{"formula": "Zr8MnNi", "sg": "C2/m", "case": "+0.75% uniaxial strain along [010]", "xc": "DFT (r2SCAN)", "density of states within about 0.2 eV of the Fermi level [states/eV per atom]": 1.116, "energy relative to the unstrained cell [meV/atom]": 0.613, "uniaxial stress, positive in tension [GPa]": 1.042}
{"formula": "ScRh4Al3", "sg": "Pmmm", "xc": "LDA (VWN)", "density of states within about 0.2 eV of the Fermi level [states/eV per atom]": 0.286}
{"formula": "TcCl6", "sg": "P-31m", "xc": "DFT (r2SCAN)", "density of states within about 0.2 eV of the Fermi level [states/eV per atom]": 0.479, "spin polarisation near the Fermi level [%]": 99.94, "largest spin moment on one atom [μB]": 1.127}
{"formula": "AgTeS2", "sg": "Pmn2_1", "case": "pressure: 2 GPa", "xc": "DFT-PBEsol", "density of states within about 0.2 eV of the Fermi level [states/eV per atom]": 0.253}
{"formula": "NiPt", "sg": "Pmma", "xc": "PBEsol+SOC", "density of states within about 0.2 eV of the Fermi level [states/eV per atom]": 1.690, "largest spin moment on one atom [μB]": 0.647, "largest orbital moment on one atom, in size [μB]": 0.089, "experiment": "Ni0.5Pt0.5 (alloy, Fm-3m): ordered moment 0.28 μB (for Ni, magnetic diffuse neutron scattering)"}
{"formula": "HfZrTiSe6", "sg": "P312", "case": "ε_biax = +1% in the (0001) plane", "xc": "rev-vdW-DF2", "density of states within about 0.2 eV of the Fermi level [states/eV per atom]": 0.151, "energy relative to the unstrained cell [meV/atom]": 1.627, "mean in-plane stress, positive in tension [GPa]": 1.209}
{"formula": "Sr2Ag2NiO2Se2", "sg": "I4/mmm", "xc": "PBEsol+U", "density of states within about 0.2 eV of the Fermi level [states/eV per atom]": 0.015, "largest spin moment on one atom [μB]": 1.755}
{"formula": "CuNiS2", "sg": "P6_3/mmc", "xc": "vdW-DF", "density of states within about 0.2 eV of the Fermi level [states/eV per atom]": 0.639}
{"formula": "NbNi4", "sg": "R-3m", "xc": "PBEsol+SOC", "density of states within about 0.2 eV of the Fermi level [states/eV per atom]": 1.573, "largest spin moment on one atom [μB]": 0.585, "largest orbital moment on one atom, in size [μB]": 0.050}
{"formula": "Zr3In2Ga", "sg": "P4/mmm", "xc": "optB86b-vdW", "density of states within about 0.2 eV of the Fermi level [states/eV per atom]": 0.722}
{"formula": "Si5C3Ge2", "sg": "P3m1", "xc": "rev-vdW-DF2", "density of states within about 0.2 eV of the Fermi level [states/eV per atom]": 0.200}
{"formula": "NiSnBi", "sg": "R-3m", "xc": "HISS", "density of states within about 0.2 eV of the Fermi level [states/eV per atom]": 0.262}
{"formula": "MoTe2", "sg": "P6_3mc", "case": "cell parameters taken from ZrTe2", "xc": "rev-vdW-DF2", "density of states within about 0.2 eV of the Fermi level [states/eV per atom]": 0.821}
{"formula": "Ca2NiAu3Ga4", "sg": "P-4m2", "case": "+3.6% equibiaxial strain in (100), other strain components zero", "xc": "DFT (r2SCAN)", "density of states within about 0.2 eV of the Fermi level [states/eV per atom]": 0.464, "mean in-plane stress, positive in tension [GPa]": 6.010}
{"formula": "CuTe", "sg": "P4_2/mnm", "xc": "rMS-RPBEl", "density of states within about 0.2 eV of the Fermi level [states/eV per atom]": 0.811}
{"formula": "MoCo4Al5", "sg": "P4/mmm", "xc": "hybrid DFT (HSE06)", "remark": "doubtful: the cells may be in different spin or electronic states, so their differences needn't come from the stated change", "density of states within about 0.2 eV of the Fermi level [states/eV per atom]": 0.282}
{"formula": "ZrTaSTe3", "sg": "P3m1", "case": "ε_biax = -1.5% in the (0001) plane", "xc": "SCAN+rVV10", "density of states within about 0.2 eV of the Fermi level [states/eV per atom]": 0.601, "mean in-plane stress, positive in tension [GPa]": -1.464}
{"formula": "Sn4N5", "sg": "C2/m", "xc": "DFT (r2SCAN)", "density of states within about 0.2 eV of the Fermi level [states/eV per atom]": 0.181}
{"formula": "W2IrPt", "sg": "Pmmm", "xc": "r²SCAN-L", "density of states within about 0.2 eV of the Fermi level [states/eV per atom]": 0.579, "mean Fermi velocity [10⁵ m/s]": 4.747}
{"formula": "La2HfRh4Ge3", "sg": "P-4m2", "case": "ε_biax = -1% in the (100) plane", "xc": "r²SCAN-L", "density of states within about 0.2 eV of the Fermi level [states/eV per atom]": 0.518}
{"formula": "SrLaPt2P2", "sg": "P-3m1", "xc": "MS-PBEl", "density of states within about 0.2 eV of the Fermi level [states/eV per atom]": 0.217}
{"formula": "BaMgF2", "sg": "R-3m", "xc": "DFT (LDA)", "density of states within about 0.2 eV of the Fermi level [states/eV per atom]": 0.140, "shear modulus (Hill average) [GPa]": 18.14, "Young's modulus (Hill average) [GPa]": 49.21, "elastic constant C11 [GPa]": 88.85, "elastic constant C12 [GPa]": 51.38, "elastic constant C13 [GPa]": 40.63}
{"formula": "Ti4MnCu", "sg": "P4/mmm", "xc": "DFT (r2SCAN)", "density of states within about 0.2 eV of the Fermi level [states/eV per atom]": 1.247}
{"formula": "Cu2TiN2", "sg": "P-3m1", "xc": "WC", "density of states within about 0.2 eV of the Fermi level [states/eV per atom]": 0.185}